Computed values

## Tl3Cd2F7 [No. 139]
r²SCAN results
mean atomic volume: 18.1 Å3/atom

## NaVTeO6 [P-31c]
r²SCAN results
mean atomic volume: 12.7 Å3/atom

## CaZrZn17 [R3m]
r²SCAN results
mean atomic volume: 15.2 Å3/atom

## Ta4Ir5In [No. 47]
r²SCAN results
mean atomic volume: 16.1 Å3/atom

## Bi2CoRhO6 [No. 14]
r2SCAN+U results
mean atomic volume: 12.2 Å3/atom

## C12H15NO [No. 4]
r2SCAN+rVV10 results
mean atomic volume: 8.4 Å3/atom

## Mg2Ir2Sn [No. 71]
r²SCAN results
mean atomic volume: 18.2 Å3/atom

## YBi2O4Te [No. 123]
r²SCAN results
mean atomic volume: 18.8 Å3/atom

## CaCoRuGe2 [No. 119]
r²SCAN results
mean atomic volume: 17.1 Å3/atom

## BaZnGaAl2 [I4mm]
r²SCAN results
mean atomic volume: 22.2 Å3/atom

## EuGa2 [No. 191]
r²SCAN results
mean atomic volume: 23.8 Å3/atom
lab value: volume 24.63 Å³/atom (diffraction)

## Ti4VCo5 [No. 123]
r²SCAN results
mean atomic volume: 13.1 Å3/atom

## TlMnF4·H2O [No. 15]
r2SCAN+U results
mean atomic volume: 12.6 Å3/atom
lab value: volume 12.66 Å³/atom (diffraction)

## La2In5Ge [No. 55]
r²SCAN results
mean atomic volume: 26.2 Å3/atom

## Zr3Ga5 [No. 63]
r²SCAN results
mean atomic volume: 17.7 Å3/atom

## C11H10AgF3N6O3S [P-1]
r2SCAN+rVV10 results
mean atomic volume: 10.2 Å3/atom

## MgPd4Au [No. 65]
r²SCAN results
mean atomic volume: 15.5 Å3/atom

## BaPt2SnAs [P21/m]
r²SCAN results
mean atomic volume: 22.9 Å3/atom

## Cu2InTe2S [No. 9]
r2SCAN+rVV10 results
mean atomic volume: 24.7 Å3/atom

## FeRh12B6 [No. 204]
r²SCAN results
mean atomic volume: 11.4 Å3/atom

## thallous fluoride (TlF) [No. 129]
r2SCAN+rVV10 results
mean atomic volume: 20.4 Å3/atom
lab value: volume 21.91 Å³/atom (diffraction)

## Cu2ZnGa [No. 225]
r²SCAN results
mean atomic volume: 12.7 Å3/atom

## Fr2CuSb [Cmcm]
r2SCAN+rVV10 results
mean atomic volume: 40.8 Å3/atom

## ordered NiPSe1.5S1.5 [No. 1]
r2SCAN+rVV10 results
mean atomic volume: 20.1 Å3/atom